Q: What does GGA-PBEsol give for RbAgC2 (space group P42/mmc)?
A: The εs is 6.6.

Task: estimate the GGA-PBEsol result for orthorhombic Sc3Hf2NbIr6 (space group Cmmm, #65).
Answer: cell volume per atom 16.4 A^3/atom

Q: What does r²SCAN give for VO2 (space group Pbcn)?
A: The cell volume per atom is 9.7 A^3/atom.
Experiment gives VO2 (P21/c) a volume of 9.84 Å³/atom (diffraction).

Q: What does GGA-PBEsol give for hexagonal SrAg2Al3 (space group P6/mmm, #191) (remark: without LO-TO splitting)?
A: The highest phonon wavenumber at q = 0 (without LO–TO splitting) is 355 cm-1.

Task: estimate the PET-OMat-S (machine-learned potential) result for orthorhombic NiAgCu12Ge2 (space group Imm2, #44) ((001) biaxial strain, ε = -3.6%).
Answer: strain-induced change in total energy 19.33 meV/atom and mean in-plane stress (negative in compression) -7.205 GPa

Q: What does HISS give for Ag2UF6 (space group P-62m)?
A: The calculated bandgap is 4.50 eV.

Task: estimate the r²SCAN result for CrPt2Zn (space group P4/mmm).
Answer: net spin moment 0.00 Bohr magnetons per atom

Task: estimate the r²SCAN result for monoclinic Ni3AuIn5Sn3 (space group Cm, #8).
Answer: volumetric mass density 8.746 g/cm3, mean nearest-neighbor separation 2.690 angstrom, lattice parameter along the a axis 8.890 angstrom, cell parameter along the b axis 8.904 angstrom, c lattice constant 7.654 angstrom and ∠(a, c) of the conventional cell 125.2 degrees

Q: What does GGA-PBEsol give for tetragonal ferric arsenate (FeAsO4) (space group I41/a, #88) (at a pressure of 6 GPa)?
A: The net spin moment is 0.83 Bohr magnetons per atom.

Task: estimate the SOGGA result for monoclinic In2Cu2Hf2Se5S (space group Pm, #6) (uniaxial [100] strain of +1.5%).
Answer: calculated bandgap 0.30 eV

Q: What does OFR2 give for MnCo2In (space group Fm-3m)?
A: The cell volume per atom is 12.8 A^3/atom.

Task: estimate the GGA-PBEsol result for a sheet of MoReSe4 (+0.5% uniaxial strain along a shortest lattice vector).
Answer: work function Φ 4.33 eV